{"formula": "rock-salt LaSe", "sg": "Fm-3m", "xc": "GGA-PBE", "volume [Å³/atom]": 28.4, "observed": "volume = 27.82 Å³/atom (diffraction)"}
{"formula": "TlLiSe", "sg": "No. 194", "xc": "r2SCAN+rVV10", "density [g/cm³]": 6.55, "cohesive energy [eV/atom]": 3.05}
{"formula": "ZnFe2TcO6", "sg": "R3", "xc": "r2SCAN+U", "largest atomic moment [μB]": 3.94, "magnetisation [T]": 0.33, "lead of parallel spins over the best other order [meV per magnetic atom]": -217}
{"formula": "Pd2FeRb2Se4", "sg": "No. 69", "xc": "r2SCAN+rVV10", "energy of formation [eV/atom]": -0.75}
{"formula": "A15 V3Si", "sg": "Pm-3n", "xc": "r²SCAN", "volume [Å³/atom]": 12.8, "observed": "volume = 13.24 Å³/atom (diffraction)"}
{"formula": "SnCuLa2O6", "sg": "No. 14", "case": "element: Cu", "xc": "PBEsol+U+V (U and V by linear response)", "largest moment of an atom by PBEsol+U+V [μB]": 0.69}
{"formula": "LiCoAsO4", "sg": "Cmcm", "xc": "r2SCAN+U", "volume [Å³/atom]": 10.6}
{"formula": "FeBiPbS4", "sg": "No. 8", "xc": "a learned potential, on a structure that the potential relaxed and DFT didn't", "volume by a learned potential, on a structure that it relaxed and DFT didn't [Å³ per atom]": 23.37, "formation energy by a learned potential, on a structure that it relaxed and DFT didn't [eV per atom]": -0.349, "energy above rivals by a learned potential, on a structure that it relaxed and DFT didn't [meV per atom]": 128}